{"compound": "La5Y3Sb8", "space_group": "R-3m, No. 166", "system": "(0001) biaxial strain, ε = +2.25%", "method": "PET-OMAD-S (machine-learned potential)", "volume [Å³ per atom]": 32.3}
{"compound": "Ti9Cd3CN2", "space_group": "P-3m1", "method": "r²SCAN", "volume [Å³ per atom]": 14.7}
{"compound": "Sr12Si3GeO4", "space_group": "Pm", "system": "-3% uniaxial strain along [001]", "method": "GGA-PBEsol", "volume [Å³ per atom]": 24.5}
{"compound": "ZnCu2O3", "space_group": "Cmmm, No. 65", "method": "MACE-MPA-0 (machine-learned potential)", "volume [Å³ per atom]": 10.7}
{"compound": "Ti4CdSiC2", "space_group": "P-6m2, No. 187", "method": "HSE", "volume [Å³ per atom]": 13.7}
{"compound": "AgF2H", "space_group": "R-3m, No. 166", "system": "(0001) biaxial strain, ε = -1%", "method": "rSCAN", "volume [Å³ per atom]": 13.7}
{"compound": "YLuH2O2S2", "space_group": "Pm, No. 6", "method": "HSE", "volume [Å³ per atom]": 15.1}
{"compound": "Co21B6Sn2", "space_group": "Fm-3m, No. 225", "method": "MACE-MPA-0 (machine-learned potential)", "volume [Å³ per atom]": 10.2}
{"compound": "B2 strontium sulphide", "system": "pressure: 3 GPa", "method": "AFQMC", "volume [Å³ per atom]": 22.8, "expt.": "SrS (Fm-3m) at ambient pressure: volume = 27.14 Å³/atom (diffraction)"}
{"compound": "In6P4AsSb", "space_group": "P3m1, No. 156", "system": "pressure: 3 GPa", "method": "r²SCAN", "volume [Å³ per atom]": 26.5}
{"compound": "LiTaO2", "space_group": "P63/mmc, No. 194", "method": "LDA", "volume [Å³ per atom]": 9.2}
{"compound": "SnGe4S3Te2", "space_group": "I4mm, No. 107", "method": "r²SCAN", "volume [Å³ per atom]": 24.6}
{"compound": "InAl4P4As", "space_group": "I-4, No. 82", "method": "PET-OMAD-S+D3(BJ) (machine-learned potential)", "volume [Å³ per atom]": 21.2}
{"compound": "stannite-type CuMn2InSe4", "space_group": "I-42m", "system": "-1% uniaxial strain along [110]", "method": "r2SCAN+rVV10", "volume [Å³ per atom]": 24.2}
{"compound": "silver gallium diselenide", "space_group": "P-4m2, No. 115", "method": "r²SCAN", "volume [Å³ per atom]": 24.8, "expt.": "AgGaSe2 (I-42d): volume = 24.42 Å³/atom (diffraction)"}
{"compound": "Se2S", "space_group": "P21", "method": "HSE06+D3", "remark": "doubtful: it relaxed to a cell whose proportions differ from the given one's by over 8%", "volume [Å³ per atom]": 29.9}
{"compound": "InAl5As4P2", "space_group": "P3m1, No. 156", "method": "r²SCAN", "volume [Å³ per atom]": 22.9}
{"compound": "Ca3SnSe4", "space_group": "P4/mmm", "method": "MACE-MPA-0 (machine-learned potential)", "volume [Å³ per atom]": 27.0}
{"compound": "Ti2IrRh5", "space_group": "I4/mmm, No. 139", "method": "r²SCAN", "volume [Å³ per atom]": 14.1}
{"compound": "InTe2", "space_group": "P-3m1, No. 164", "system": "(10-10) biaxial strain, ε = -1%", "method": "LDA", "volume [Å³ per atom]": 28.4}
{"compound": "Al6N3As2P", "space_group": "Cm, No. 8", "method": "r²SCAN", "volume [Å³ per atom]": 15.3}
{"compound": "Ni8PdAuSn2", "space_group": "P-1, No. 2", "system": "pressure: 2.5 GPa", "method": "GGA-PBEsol", "volume [Å³ per atom]": 12.5}
{"compound": "Ca4Mn3Zn", "space_group": "Pmm2, No. 25", "system": "pressure: 3 GPa", "method": "r²SCAN", "volume [Å³ per atom]": 25.2}
{"compound": "zinc antimonate", "space_group": "P-31m, No. 162", "method": "PET-OMat-S (machine-learned potential)", "volume [Å³ per atom]": 12.2, "expt.": "ZnSb2O6 (P42/mnm): volume = 11.19 Å³/atom (diffraction)"}
{"compound": "Pd2Ni", "space_group": "Pnma, No. 62", "system": "magnetic moments reversed on every other (010) plane", "method": "GGA-PBEsol", "volume [Å³ per atom]": 13.3}
{"compound": "GaAl2PAs2", "space_group": "Imm2, No. 44", "system": "(100) biaxial strain, ε = -1%", "method": "GFN1-xTB (tight binding)", "volume [Å³ per atom]": 21.8}
{"compound": "AgAlSe2", "space_group": "Cm", "method": "r²SCAN", "volume [Å³ per atom]": 25.1, "expt.": "AgAlSe2 (I-42d): volume = 23.83 Å³/atom (diffraction)"}
{"compound": "Ta6CuP2", "space_group": "P-62m, No. 189", "method": "PET-MAD-S 1.6 (machine-learned potential)", "volume [Å³ per atom]": 15.8}
{"compound": "CrO2", "space_group": "R3m", "method": "r2SCAN+rVV10", "volume [Å³ per atom]": 9.5, "expt.": "CrO2 (P42/mnm): volume = 9.50 Å³/atom (diffraction)"}
{"compound": "C2H6Cl5SeTa", "space_group": "Cmc21, No. 36", "system": "pressure: 2 GPa", "method": "HSE06+D3", "volume [Å³ per atom]": 15.6}
{"compound": "Ca3YNP2", "space_group": "Immm, No. 71", "method": "PET-OMat-S+D3(BJ) (machine-learned potential)", "volume [Å³ per atom]": 21.7}
{"compound": "Mn3Pt", "space_group": "Pm-3m, No. 221", "system": "collinear up-up-down state", "method": "GGA-PBEsol", "volume [Å³ per atom]": 12.2}